First-principles data

At the DFT-PBE level, TiRuO4 (P-42_1m) shows a unit-cell parameter a of 4.668 Å and a c of 5.881 Å.

At the DFT-PBE level, substitutional C on the N site (next to 3 Hf and 3 Ti) in HfZr2TiN4 (R3m) (1/16 substitution) shows a unit-cell parameter a of 3.194 Å, a c of 31.15 Å, an average distance from the impurity site to the 6 nearest atoms of 2.208 Å and an atomic volume change ΔΩ/Ω0 of 0.422 %.

At the DFT-PBEsol level, In2AlPSb2 (P3m1) shows a unit-cell parameter a of 4.355 Å, a c of 10.80 Å, a ρ of 4.974 g/cc, an average nearest-neighbor distance of 2.642 Å and a shortest nearest-neighbor distance of 2.557 Å.

At the DFT-PBE level, Cr3GeN (P-42_1m) shows a unit-cell parameter a of 5.294 Å, a c of 3.994 Å, a ρ of 7.197 g/cc, an average nearest-neighbor distance of 2.046 Å and a shortest nearest-neighbor distance of 1.926 Å. As measured, it has a = 5.375, c = 4.012 Å (diffraction).

According to DFT-PBEsol, Co3Al2GeO8 (Imm2) has a unit-cell parameter a of 5.565 Å, a lattice parameter b of 5.801 Å and a c of 8.305 Å.

At the DFT-r2SCAN level, Ga4P2AsSb (R3m) shows a unit-cell parameter a of 4.012 Å, a c of 39.41 Å, a ρ of 4.872 g/cc, an average nearest-neighbor distance of 2.411 Å and a shortest nearest-neighbor distance of 2.350 Å.

At the DFT-PBEsol level, Ti2CN (P4/mmm) shows a unit-cell parameter a of 3.003 Å, a c of 4.249 Å, a ρ of 5.276 g/cc, an average nearest-neighbor distance of 2.124 Å and a shortest nearest-neighbor distance of 2.124 Å.

At the DFT-PBEsol level, Ge5S2Te3 (Cm) shows a unit-cell parameter a of 7.165 Å, a lattice parameter b of 4.016 Å, a c of 16.33 Å, a ρ of 5.773 g/cc, an average nearest-neighbor distance of 2.635 Å and a conventional unit cell angle β of 97.43 deg.

According to PBE+D3(BJ), As substituting for Se (site 2 of 3) in Sn2PtSSe5 (Cm) (20% As) has a unit-cell parameter a of 6.654 Å, a lattice parameter b of 11.58 Å, a c of 5.234 Å, an average distance from the impurity site to the 3 nearest atoms of 2.658 Å and an atomic volume change ΔΩ/Ω0 of -5.877 %.

At the PBE+D3(BJ) level, Mo4S3Se5 (P3m1) shows a unit-cell parameter a of 3.229 Å and a c of 25.00 Å.

According to DFT-PBEsol, P substituting for Se in a sheet of WSe2 (1 in 24) has a unit-cell parameter a of 3.267 Å, a thickness d from the bottommost to the topmost atom of 3.429 Å, an average distance from the impurity site to the 3 nearest atoms of 2.442 Å and a relative change in area per atom of -0.329 %.

According to DFT-PBEsol, KLaTi2O6 (Amm2) has a unit-cell parameter a of 7.813 Å, a lattice parameter b of 5.501 Å and a c of 5.501 Å.